Simulation summary

At the r2SCAN meta-GGA level, CdSiBi2 (space group I-42d) (uniaxially strained by +1% along [100]) shows a lowest zone-center optical phonon frequency (negative if imaginary) of 17.07 cm⁻¹.

At the HSE06 hybrid DFT level, Sr2MnO2F2 (space group I4/mmm) (remark: not the ground state) shows an isotropic shear modulus μ (Hill approximation) of 60.15 GPa, a polycrystalline Young's modulus (Hill) of 151.3 GPa, a C11 of 216.3 GPa, a C12 of 80.40 GPa, a C13 of 54.28 GPa and a C33 of 150.4 GPa.

According to DFT-LDA, InAuTe2 (space group P1) has a calculated E_gap of 0.36 eV.

At the r2SCAN meta-GGA level, Al5RuTi2 (space group Cmmm) shows a density ρ of 4.575 g/cm³, an average nearest-neighbor distance of 2.720 angstrom, a lattice parameter a of 7.877 angstrom, a lattice constant b of 7.890 angstrom, a lattice parameter c of 3.874 angstrom and an average nearest-neighbor distance at the 12-coordinate Ru site of 2.757 angstrom.

At the DFT (PBEsol) level, ordered PbGeSe0.5Te1.5 (space group R-3m) (remark: doubtful: the gap is so narrow that the bands may be crossed or inverted) shows a calculated E_gap of 0.10 eV.

At the SCAN level, Cu4InSn (space group F-43m) shows a calculated E_gap of 0.00 eV.

At the r2SCAN meta-GGA level, ordered In0.75Al0.25Bi (space group Pm) shows an electronic density of states near the Fermi level (within about 0.2 eV) of 0.031 states/eV per atom.

At the HSE06 hybrid DFT level, MgZn2S2Se (space group I-4m2) shows a calculated smallest valence-to-conduction band gap at the same k-point of 3.167 eV.

At the SevenNet-l3i5 (machine-learned potential) level, MgSrO2 (space group P4/nmm) (remark: without LO-TO splitting) shows a highest-frequency Γ mode without LO–TO splitting of 594 cm⁻¹.

According to HSE06 hybrid DFT, ordered Ba0.5Ca1.5IrAgN (space group Fmmm) has an atomic volume of 21.1 A^3/atom.

At the HSEsol level, ordered Ge0.5Si0.5O2 (space group Cmmm) (-3% biaxial strain parallel to (001), zero out-of-plane strain) shows a calculated smallest valence-to-conduction band gap at the same k-point of 6.062 eV.

At the GFN1-xTB (tight binding) level, wurtzite GaP (space group P63mc) (uniaxially strained by -0.8% along [11-20]) shows an atomic volume of 22.4 A^3/atom. When unstrained GaP (F-43m) is measured, the volume is 20.24 Å³/atom (diffraction).

At the r2SCAN meta-GGA level, ordered In0.5Ga0.25Al0.25Sb (space group Amm2) shows an E_form of -0.23 eV atom⁻¹.

At the r2SCAN+D3(BJ)-ATM level, Mg4InGaAs2N8 (space group Pm) (on the lattice of Mg4InGaSb2N8) shows a calculated smallest valence-to-conduction band gap at the same k-point of 1.834 eV.

According to DFT (PBEsol), CuAlSn (space group F-43m) (remark: without LO-TO splitting) has a highest-frequency Γ mode without LO–TO splitting of 211 cm⁻¹.

According to rMS-RPBEl, NbAlBa2O6 (space group Fm-3m) (uniaxially strained by -2.4% along [111]) has an atomic volume of 12.7 A^3/atom.

According to PET-OMAD-S (machine-learned potential), Ga2InSbAs2 (space group Imm2) has an elastic Debye temperature θD of 242.7 K.

According to PET-OMat-S (machine-learned potential), SnIrCa (space group P4/nmm) (+1.5% isotropic strain within the (001) plane) has an atomic volume of 24.0 A^3/atom.

At the DFT-LDA level, Co2ZrLaGe2 (space group P-3m1) shows a calculated E_gap of 0.00 eV.

At the PET-MAD-S 1.6+D3(BJ) (machine-learned potential) level, Zn4SeS3F4 (space group P1) shows an atomic volume of 19.2 A^3/atom.

According to r2SCAN meta-GGA, Sn2Zn2S3Se (space group P3m1) (remark: without LO-TO splitting) has a highest-frequency Γ mode without LO–TO splitting of 311 cm⁻¹.

According to MS0, CaIrO3-type MgGeO3 has an atomic volume of 9.1 A^3/atom. Experimentally, MgGeO3 (C2/c) has a volume of 10.88 Å³/atom (293 K, diffraction).

According to DD-r2SCANH, GaNaSTe (space group Cc) has a calculated E_gap of 3.57 eV.

According to BEEF-vdW, Sn2WZrS8 (space group C2/m) has an atomic volume of 24.4 A^3/atom.

According to r2SCAN meta-GGA, ordered Sn0.25Si0.375Ge0.375 (space group Pm) (uniaxially strained by -1% along [001]) has an E_strained − E_unstrained of 1.009 meV/atom and a uniaxial stress (tension positive) of -1.322 GPa.

According to B1WC, KCsPH (space group P3m1) has an atomic volume of 30.4 A^3/atom.

At the RPA@r2SCAN level, PbSr3Te4 (space group P4/mmm) shows an E_form of -1.63 eV atom⁻¹.

At the rVV10 level, SiTe (space group Cmc21) shows an atomic volume of 29.4 A^3/atom.

At the r2SCAN+SOC level, Ni3Ge (space group P63/mmc) shows an electronic density of states near the Fermi level (within about 0.2 eV) of 0.644 states/eV per atom.

According to mTASK, ordered LaAlSe0.5S1.5 (space group Pm) has an electron effective mass of 0.54 m₀.

At the DFT-LDA level, gamma′-Co3Ti (+2.4% isotropic strain within the (110) plane) shows an electronic density of states near the Fermi level (within about 0.2 eV) of 1.405 states/eV per atom, an avg. Fermi velocity vF of 2.137 10⁵ m/s, a DOS spin polarization near EF of -52.42 % and a largest local magnetic moment (spin contribution) of 1.007 μ_B.

At the DFT-LDA level, HfCl4 (space group I-42m) shows an atomic volume of 27.3 A^3/atom. Measurements on HfCl4 (P2/c) find a volume of 27.35 Å³/atom (diffraction).